DFT results

Crystal, Symmetry, Case, Method, Remark, Result, experiment
scheelite-type scandium vanadate, -, -0.5% (001) biaxial strain, HSE06, -, volume per atom 10 A^3/atom, "unstrained ScVO4 (I41/amd): volume 11.79 Å³/atom (296 K, diffraction)"
Al3AuIn3Ge2, #189, -2.4% (10-10) biaxial strain, GGA-PBEsol, -, volume per atom 20 A^3/atom, -
platinum(II) sulfide, #225, -, HSE06, doubtful: it includes the strain energy of another functional's geometry, ΔEf 0.0 eV/atom, "PtS (cooperite, P42/mmc): formation enthalpy -81.6 kJ/mol, or -0.423 eV/atom"
KScO2, P63/mmc, at 10 GPa, PET-OMat-S (machine-learned potential), -, volume per atom 13 A^3/atom, -
P4SO6, #14, under 1 GPa, r2SCAN+rVV10, -, hole conductivity effective mass (directional harmonic mean) 0.837 m0, -
C2H7N3O2, P-1, at 4 GPa, HISS, -, computed smallest direct gap 5.483 eV; hole conductivity effective mass (directional harmonic mean) 2.432 m0, -
In2CS, I-42d, +4.5% uniaxial strain along [110], r²SCAN, -, strong-absorption onset (α = 10 μm⁻¹) 2.445 eV; reflectance at 589 nm 26.58 %; optical constant n at 589 nm 3.091; imaginary refractive index (589 nm) 0.322; optical constant n at 193 nm 1.904; imaginary refractive index (193 nm) 1.936, -
americium dioxide, #225, -, LDA+U, doubtful, average DOS within approximately ±0.2 eV of the Fermi level 0.560 states/eV per atom; mean magnitude of the group velocity on the Fermi surface 3.122 10⁵ m/s; spin polarization around the Fermi energy 100 %, -
In2SSe2, #71, -, GGA-PBEsol, -, ΔEf -0.4 eV/atom, -
Lu4AsP3, #221, -, GGA-PBEsol, without LO-TO splitting, highest phonon wavenumber at q = 0 (without LO–TO splitting) 287 1/cm, -
hexagonal LiO, P63/mmc, +1.5% uniaxial strain along [1-100], GGA-PBEsol, -, computed band gap 2.1 eV, "unstrained LiO (P63/mmc): optical gap 3.0 eV (powder, 295 K, UV/Vis diffuse reflectance)"
tin(II) pyrophosphate, #14, fixed Cu2P2O7 cell, GGA-PBEsol, -, computed band gap 2.1 eV, -
AuCu2Li, I-4m2, -, GGA-PBEsol, without LO-TO splitting, highest phonon wavenumber at q = 0 (without LO–TO splitting) 416 1/cm, -
Bi4Al4GaInP2, #8, -, MACE-MPA-0+D3(BJ) (machine-learned potential), -, ΔEf 0.0 eV/atom, -
MoReSe4, -, "sheet, +0.5% uniaxial strain along a shortest lattice vector", GGA-PBEsol, -, computed band gap 0.0 eV, -
MgSnS2, #122, -, HSE06, -, computed smallest direct gap 1.919 eV; hole conductivity effective mass (directional harmonic mean) 0.698 m0, -